Calculations on the V_Ag^0 defect in AgMg2O6I (#146) (40-atom cell) with PBEsol yield a net spin moment of the cell of 1 μB and a largest spin moment on one atom of 0.152 μB.
Calculations on ScSbTe (I4/mmm) with r2SCAN yield a theoretical band gap of 0.00 eV.
With BLYP, we obtain for a neutral Na-on-K antisite in KNa2 (P63/mmc) (36-atom cell, K-rich) a formation energy of 0.29 eV.
Calculations on C40 TaGe2 with LDA yield a volume of 15.5 Å³/atom. In the lab, TaGe2 (P6422) shows a volume of 15.79 Å³/atom (diffraction).
With HISS, we obtain for GaZn3La4 (11-20) (#166) (7.8 Å film) (remark: doubtful: the cell's symmetry or starting geometry may have kept it from a lower structure) a work function of 3.16 eV.
Calculations on the Ru_Mg defect in cubic MgO2 (1 in 8) with BEEF-vdW yield a substitution energy of 4.39 eV.
Calculations on P substituting for Te in CuSbTe (P213) (1 in 8) with PBEsol+D3 yield a density of states within about 0.4 eV of the Fermi level of 0.460 states/eV per atom.
Calculations on MgCd3Se3Te (P3m1) with r2SCAN+D3(BJ)+SOC (remark: doubtful: it includes the strain energy of another functional's geometry) yield a formation energy of -0.83 eV/atom.
With HSE06+D3, we obtain for an ultrathin sheet of MgI2 (#156) (2 layers) a mean distance to the nearest neighbour of 2.915 Å, a height between the outermost atoms of 10.34 Å and a mean spacing of the layers of 7.027 Å.
With r2SCAN, we obtain for NbV2W9 (Immm) an elastic Debye temperature of 367.7 K.
Calculations on the Au_Zn defect (next to 2 Ag, 2 Ti and 8 Zn) in Zn6AgTi (#123) (1 in 24) with r2SCAN+SOC yield a density of states within about 0.4 eV of the Fermi level of 0.348 states/eV per atom.
Calculations on Al2Au2Sr (100) (#129) (4.4 Å film) with HSE06 yield a theoretical band gap of 0.00 eV.
With HSE06, we obtain for Sc5YP6 (010) (#12) (16.9 Å film) (remark: doubtful: it includes the strain energy of another functional's geometry) a surface energy of 1.70 J/m2.
Calculations on Ga2Ni5Sb (#139) with r2SCAN+rVV10 yield a volume of 12.2 Å³/atom.
With PET-OMat-S (machine-learned potential), we obtain for V4O2HF7 (#1) a volume of 12.4 Å³/atom.
With PBEsol, we obtain for a neutral C interstitial in Zr4NiS8 (C2/m) (26-atom cell, from the pure elements) a formation energy of 4.96 eV.